DFT results

[DFT (PBEsol)] Mg3Be3Se5Te in P3m1: stiffness matrix element C13 = 34.60 GPa, stiffness matrix element C33 = 120.3 GPa, stiffness matrix element C44 = 14.73 GPa, Poisson's ratio (Voigt–Reuss–Hill average) = 0.328, polycrystalline longitudinal sound velocity = 4.709 km/s, aggregate shear-wave velocity VS = 2.384 km/s
[vdW-DF-C09] SnSe in P21/m, -3% [100] uniaxial strain, lateral dimensions fixed: theoretical direct band gap = 0.469 eV [measured: unstrained SnSe (orthorhombic layered Pmcn, Pnma): smallest direct gap = 1.05 eV (300 K, polarised white-light reflection/transmission)]
[DFT (r2SCAN)] Ag6La2Ca in P6/mmm: ΔEf = -0.27 eV per atom
[DFT (PBEsol)] Sn8AuNi in C222: electronic density of states near the Fermi level (within about 0.2 eV) = 0.396 states/eV per atom, VRH shear modulus G = 25.78 GPa, Hill-averaged Young's modulus = 68.54 GPa, Poisson's ratio (Voigt–Reuss–Hill average) = 0.330, polycrystalline longitudinal sound velocity = 3.468 km/s, aggregate shear-wave velocity VS = 1.749 km/s
[PET-OMat-S (machine-learned potential)] In2PbTe4 in I422: ΔEf = -0.30 eV per atom
[hybrid DFT (HSE06)] Zn6MgS6Se in R3m, -2% (0001) biaxial strain: theoretical direct band gap = 2.772 eV
[MACE-MPA-0 (machine-learned potential)] PbTiBa2O6 in P4/mmm: lowest optical-branch frequency at the BZ center (negative for an imaginary mode) = -303.0 cm⁻¹
[DFT (r2SCAN)] Bi5As4Te in Immm, under 1 GPa: maximum distance from Te to its first-shell neighbors = 3.271 Å, volume change = -1.614 %
[hybrid DFT (HSE06)] ordered In0.2Ga0.8P0.4As0.6 in Imm2, -3% [010] uniaxial strain, lateral dimensions fixed: theoretical Eg = 1.66 eV
[DFT (r2SCAN)] zeta′-SnAu5, -3% (11-20) biaxial strain: electronic density of states near the Fermi level (within about 0.2 eV) = 0.288 states/eV per atom, avg. in-plane stress (+ = tension) = -2.620 GPa
[N12-SX] ordered VPtSe3.5Te0.5 in P3m1, spins antiparallel between neighbouring (10-10) planes: maximum local spin moment = 1.431 μB
[DFT (PBEsol)] Au3La4Ge in Pmm2: ΔEf = -0.78 eV per atom
[SOGGA] Al2Li2SiS6 in Cc, cell parameters taken from Li2Ga2SiS6 (remark: doubtful): harmonic average of the effective mass of holes over crystal directions = 0.964 mₑ
[EAM (force field)] Pt7PdW2Mo2 in Pmm2, -1.5% (001) biaxial strain: volume per atom = 15.6 Å³/atom
[rev-vdW-DF2] PtVS2Se2 in Pm, cell parameters taken from TaPtS2Se2: mean nearest-neighbour distance = 2.407 Å, ⟨d⟩ from the V site to its 6 NNs = 2.460 Å
[rev-vdW-DF2] C4H5BrAtN3 in P-1: ΔEf = -0.11 eV per atom